First-principles data

Formula	Symmetry	Case	Functional	Remark	Result	experiment
Ge5Si	#156	Si-site Al (Al_Si), 1 in every 4 substituted	PBE	-	substitution energy 0.2 eV	-
zinc-blende InP	F-43m	-	PBEsol	-	volume 25 Å³/atom	volume 25.27 Å³/atom (diffraction)
hcp Pb	P63/mmc	-	PET-OMat-S (machine-learned potential)	-	volume 32 Å³/atom	volume 29.31 Å³/atom (diffraction)
ordered MoSeS0.5Te0.5	-	isolated sheet	PET-OMAD-S (machine-learned potential)	-	energy of mixing from Mo2S3Te and Mo2Se3Te as such sheets 2.304 meV/atom	-
(110) LuReNiAl surface	#216	4.4 Å slab	PBE+rVV10L	doubtful: it includes the strain energy of another functional's geometry	surface energy 1.3 J/m2	-
InVO4	#63	-	PBE0	-	calculated widest gap near the Fermi level 5.239 eV; calculated gap between filled and empty levels 5.239 eV	-
ordered Mg0.2Zn0.8O	#82	-	PBE	-	volume 12 Å³/atom	-
ordered AlP0.5Sb0.5	#8	-	revPBE+D3	-	formation energy -0.4 eV/atom	-
B2NP	R3m	neutral B interstitial, 28-atom cell, from the pure elements	LDA	doubtful: it includes the strain energy of another functional's geometry	formation energy 1.9 eV	-
Hf2Ga	I4/mcm	neutral Ga-on-Hf antisite, 24-atom cell	PBE	-	density of states within about 0.4 eV of the Fermi level 0.858 states/eV per atom	-
TaNb3N4	Cm	P substituting for N (next to 6 Nb), 1 in 12	revTPSS	-	density of states within about 0.4 eV of the Fermi level 0.154 states/eV per atom	-
Ba3Ac	#194	-	r²SCAN	-	density of states within about 0.4 eV of the Fermi level 1.757 states/eV per atom	-